Calculated properties

Within GGA-PBEsol, LaMgGa2Al (#119) (remark: without LO-TO splitting) is found to have a highest-frequency Γ mode without LO–TO splitting of 283 1/cm.
Rb2SrOsO6 (#225) (using the K2SrOsO6 cell parameters) was studied in MACE-MPA-0 (machine-learned potential) (remark: without LO-TO splitting), where its highest-frequency Γ mode without LO–TO splitting equals 793 1/cm.
CsCl-type iron monosilicide (+1% isotropic strain within the (110) plane) was studied in HSE06 hybrid DFT (remark: without LO-TO splitting), where its highest-frequency Γ mode without LO–TO splitting equals 340 1/cm. As measured, unstrained FeSi (cubic B20, P213) has a highest zone-centre phonon of 436 cm⁻¹ (Raman scattering).
AgCuV2O4 (#187) was studied in PET-OMat-S (machine-learned potential) (remark: doubtful: it relaxed to a cell whose proportions differ from the given one's by over 8%; without LO-TO splitting), where its highest-frequency Γ mode without LO–TO splitting equals 668 1/cm.
BaBO3 (#1) (at 3 GPa) was studied in GGA-PBEsol (remark: without LO-TO splitting), where its highest-frequency Γ mode without LO–TO splitting equals 1408 1/cm.
CaAg (#63) was studied in r2SCAN meta-GGA (remark: without LO-TO splitting), where its highest-frequency Γ mode without LO–TO splitting equals 178 1/cm.
Within HISS, Pd3CuAg2O6 (#10) (remark: without LO-TO splitting) is found to have a highest-frequency Γ mode without LO–TO splitting of 663 1/cm.
niobium monotelluride (NbTe) (#187) was studied in HSE06 hybrid DFT (remark: without LO-TO splitting), where its highest-frequency Γ mode without LO–TO splitting equals 244 1/cm.
ZrPtO4 (#109) (using the TiPtO4 cell parameters) was studied in SevenNet-l3i5 (machine-learned potential) (remark: without LO-TO splitting), where its highest-frequency Γ mode without LO–TO splitting equals 874 1/cm.
WMo3S4Se2Te2 (P3m1) was studied in rVV10 (remark: without LO-TO splitting), where its highest-frequency Γ mode without LO–TO splitting equals 420 1/cm.
MoAlB4 (P6/mmm) (-1.6% uniaxial strain along [1-100]) was studied in GGA-PBEsol (remark: without LO-TO splitting), where its highest-frequency Γ mode without LO–TO splitting equals 934 1/cm.
Y4FeRuNi2 (#139) (-2.25% isotropic strain within the (110) plane) was studied in GGA-PBEsol (remark: without LO-TO splitting), where its highest-frequency Γ mode without LO–TO splitting equals 230 1/cm.
Within r2SCAN meta-GGA, Rb2TiCl4Br2 (#139) (+0.8% isotropic strain within the (001) plane) (remark: without LO-TO splitting) is found to have a highest-frequency Γ mode without LO–TO splitting of 330 1/cm.
Within HISS, LaTiPt2Ga (#119) (remark: without LO-TO splitting) is found to have a highest-frequency Γ mode without LO–TO splitting of 245 1/cm.
ZrCoAs (F-43m) (+1.2% biaxial strain in the (001) plane) was studied in GGA-PBEsol (remark: without LO-TO splitting), where its highest-frequency Γ mode without LO–TO splitting equals 255 1/cm.
La2PdCuGe2 (#187) (+1.6% uniaxial deformation along [1-100]) was studied in HSE06 hybrid DFT (remark: without LO-TO splitting), where its highest-frequency Γ mode without LO–TO splitting equals 215 1/cm.